DFT results

With DFT-r2SCAN, we obtain for inverse perovskite AlSc3N a formation energy of -1.22 eV per atom.
Calculations on MgZn2Te3 (space group P3m1) with DFT-PBEsol yield a formation energy of -0.52 eV per atom.
With DFT-PBEsol, we obtain for SrGaSnH (space group P3m1) a formation energy of -0.52 eV per atom.
Calculations on trigonal AlIn2P3 (space group P-3m1) with DFT-PBEsol yield a formation energy of -0.12 eV per atom.
Calculations on SrZn5 (space group P6/mmm) with LAK (remark: doubtful: it includes the strain energy of another functional's geometry) yield a formation energy of -0.20 eV per atom.
With DFT-PBE, we obtain for cubic B4P3N (space group P-43m) a formation energy of -0.28 eV per atom.
With DFT-PBE, we obtain for Zr2TiN3 (space group P-3m1) a formation energy of -1.72 eV per atom.
With DFT-PBEsol, we obtain for TiCu (space group P3m1) a formation energy of 0.10 eV per atom. As measured, TiCu (P4/nmm) has a formation enthalpy of -19.2 kJ/mol (powder, high-temperature calorimetry).
Calculations on VNbCN (space group P3m1) with DFT-PBE yield a formation energy of -0.75 eV per atom.
Calculations on Ga3P2Sb (space group I-4m2) with DFT (LDA) yield a formation energy of -0.25 eV per atom.
Calculations on tetragonal Al2InPAs2 (space group I-4m2) with DFT-PBEsol yield a formation energy of -0.37 eV per atom.
Calculations on cubic AlAg2Ni (space group F-43m) with DFT-PBEsol yield a formation energy of -0.07 eV per atom.